Calculated properties

compound	symmetry	method	remark	result	expt.
spinel Co3S4	-	RPBE	in its own antiferromagnetic order	total magnetic moment per atom 0.0 Bohr magnetons per atom	-
Mn2Al3Si3O11(OH)3	P21/m	revPBE	-	elastic stiffness c33 230 GPa; elastic stiffness c44 45.1 GPa; elastic stiffness c66 80.2 GPa	-
Ca5(PO4)3F	P63/m	r2SCANh	-	volume per atom 12 Å^3/atom	volume 12.52 Å³/atom (diffraction)
shandite-type Co3Sn2S2	-	optB88-vdW	-	volume per atom 16 Å^3/atom	volume 15.54 Å³/atom (diffraction)
claudetite (As2O3)	P21/c	SCAN	-	unit cell dimension a 4.554 Å; cell parameter along the b axis 13.077 Å; lattice parameter c 6.774 Å; β 127.42 degrees	a = 4.546, b = 13.001 Å (X-ray diffraction, on the paper's own axes)
Na7Co2O6	C2/c	RPBE	-	spin moment at the Co site 2.38 μ_B; spin moment at the O site 0.26 μ_B	-
beta-Ga2O3	C2/m	HSE06+D3	-	calculated band-gap energy 4.3 eV	band gap 4.6 eV (β)
beta-Cs2SO4	-	revTPSS	-	volume per atom 21 Å^3/atom	volume 20.00 Å³/atom (diffraction)
Rb2CuCl4	Cmce	optB86b-vdW	-	bulk modulus B 18 GPa	-
wurtzite-stannite Cu2CdGeS4	-	SCAN	-	unit cell dimension a 7.681 Å; cell parameter along the b axis 6.529 Å; lattice parameter c 6.281 Å	a = 7.702, b = 6.549, c = 6.293 Å (orthorhombic wurtzite-like, diffraction, on the paper's own axes)
TaCl5	C2/m	r2SCAN+rVV10, corrected for spin-orbit coupling	-	E_form -1.7 eV per atom	formation enthalpy -206 kcal/mol
rock-salt EuSe	Fm-3m	LDA	the same as its TO mode, since it is a metal in this method	longitudinal optical phonon frequency at the Γ point 160 1/cm	zone-centre LO phonon 182 cm⁻¹ (cubic, 300 K, IR measurement)